When unstrained Se (trigonal, P3121) is measured, the highest zone-centre phonon is 237 cm⁻¹ (A1 mode, Raman scattering). According to rVV10, trigonal Se [P3121] (+3% biaxial strain in the (0001) plane, other dimensions held) (remark: without LO-TO splitting) has a highest optical phonon frequency at Γ of 199 cm^-1.
According to PET-MAD-S 1.6 (machine-learned potential), Ca3Hf3Ge2C2 [No. 115] (remark: without LO-TO splitting) has a highest optical phonon frequency at Γ of 679 cm^-1.
At the PBE0 level, cubic perovskite lead zirconate shows a computed direct gap Eg,dir of 4.149 eV.
According to vdW-DF, Li2Mn3SbO8 [No. 12] has an electronic density of states near the Fermi level (within about 0.4 eV) of 0.199 states/eV per atom, an electron spin polarization in an energy window around EF of 22.91 % and a maximum local spin moment of 3.574 μB.
In experiments on K2As2SnS6 (P-3), a = 6.717, c = 7.204 Å (single crystal, single-crystal X-ray diffraction). In experiments on K2As2SnS6 (phase not stated), the density is 3.18 g/cm³ (calculated from X-ray cell). At the DFT-PBEsol level, K2As2SnS6 [P-3] shows a crystal density of 3.217 g/cm3, a mean nearest-neighbour (NN) spacing of 2.465 Å, a unit-cell edge length a of 6.668 Å, a cell length c of 7.226 Å and a mean bond length between the K site and its 7 nearest neighbours of 3.261 Å.
At the MACE-MPA-0 (machine-learned potential) level, Sr2TiNbO6 [No. 123] (uniaxial [100] strain of +1.6%) shows an E_strained − E_unstrained of 2.784 meV atom⁻¹ and a uniaxial stress σ (positive in tension) of 4.194 GPa.
According to PBE+D3(BJ), MgCd3S4 [No. 38] has a formation energy of -0.9 eV per atom.
At the DFT (LDA) level, Ta2ZnSn [No. 47] ((001) plane strained biaxially by +1.6%, remaining dimensions unchanged) shows an electronic density of states near the Fermi level (within about 0.2 eV) of 0.560 states/eV per atom.